DFT results

trigonal ordered Mg$_{0.25}$Zn$_{0.75}$Se in P3m1 (+1.5% biaxial strain in the (0001) plane) was studied in PBEsol+D3(BJ), where its volume equals 23.6 Å³/atom.
dhcp aluminum was studied in DFT (PBEsol), where its volume equals 16.3 Å³/atom. As measured, Al (Fm-3m) has a volume of 16.41 Å³/atom (diffraction).
trigonal ordered Hf$_{0.5}$Zr$_{0.5}$S$_2$ in P-3m1 was studied in PBE+D3(BJ), where its volume equals 21.7 Å³/atom.
Within r2SCAN meta-GGA, tetragonal Cu$_2$MgSe$_2$ in P-4m2 is found to have a volume of 19.6 Å³/atom.
tetragonal ordered InP$_{0.8}$Sb$_{0.2}$ in I-4m2 (+2% uniaxial strain along [100]) was studied in GFN1-xTB (tight binding), where its volume equals 28.1 Å³/atom.
Within SevenNet-l3i5 (machine-learned potential), orthorhombic CuSeO$_4$ (copper(II) selenate) in Cmcm is found to have a volume of 12.7 Å³/atom.
Within PET-OMAD-S (machine-learned potential), trigonal ordered Si$_{1.5}$Ge$_{0.5}$C in P3m1 (at 8 GPa) is found to have a volume of 12.5 Å³/atom.
rhombohedral WZnO$_3$ in R-3c was studied in DFT (PBE), where its volume equals 10.9 Å³/atom.
elpasolite Rb2NaAlF6 in Fm-3m was studied in TPSS, where its volume equals 14.9 Å³/atom.
Within PET-OMat-S (machine-learned potential), Cu2InGaO4 in P-3m1 (+2.4% biaxial strain in the (10-10) plane) is found to have a volume of 13.1 Å³/atom.
Within vdW-DF, Sn2Si in Imma (-0.5% uniaxial strain along [010]) is found to have a volume of 32.5 Å³/atom.
PbBiSbTe4 in I-4m2 (at 2 GPa) was studied in DFT (PBEsol), where its volume equals 32.9 Å³/atom.
Within PBE+U, monoclinic Ag$_2$Ni$_5$Na$_6$O$_{10}$ in Cm is found to have a volume of 13.9 Å³/atom.
Within MACE-MPA-0 (machine-learned potential), AlIn5As6 in Cm (-3% uniaxial strain along [010]) is found to have a volume of 28.2 Å³/atom.
Within DFT (PBEsol), hexagonal ZnNiAg in P-62m is found to have a volume of 13.9 Å³/atom.
Within DFT (PBEsol), monoclinic TiNbCN in Cm is found to have a volume of 10.2 Å³/atom.
Within DFT (PBEsol), orthorhombic ZnSiO$_3$ (zinc metasilicate) in Ibam (-0.5% uniaxial strain along [010]) is found to have a volume of 14.1 Å³/atom. Experimentally, unstrained ZnSiO3 (C2/c) has a volume of 11.05 Å³/atom (diffraction).
Within MS2, rock-salt LaSe in Fm-3m is found to have a volume of 27.9 Å³/atom. When it is measured, the volume is 27.60 Å³/atom (diffraction).
Within r2SCAN meta-GGA, B1 thallium(I) chloride is found to have a volume of 33.3 Å³/atom. When TlCl (Pm-3m) is measured, the volume is 29.68 Å³/atom (diffraction).
tetragonal PdCo$_4$Fe$_5$ in P4/mmm was studied in EAM (force field) (remark: doubtful: it relaxed to a cell whose proportions differ from the given one's by over 8%), where its volume equals 11.7 Å³/atom.
Within DFT (PBEsol), perovskite magnesium metagermanate (+3% uniaxial strain along [001]) is found to have a volume of 9.4 Å³/atom. When unstrained MgGeO3 (C2/c) is measured, the volume is 10.88 Å³/atom (293 K, diffraction).
Within SevenNet-0 (machine-learned potential), tetragonal ordered Hf$_{0.5}$Ti$_{0.5}$O$_2$ in I-4m2 is found to have a volume of 13.0 Å³/atom.
Within DFT (PBEsol), monoclinic In$_7$N$_2$P$_3$As$_2$ in Cm (-0.5% biaxial strain in the (010) plane) is found to have a volume of 22.5 Å³/atom.
tetragonal ordered Hf$_{0.25}$Zr$_{0.75}$S$_2$ in P-4m2 was studied in GFN1-xTB (tight binding), where its volume equals 21.0 Å³/atom.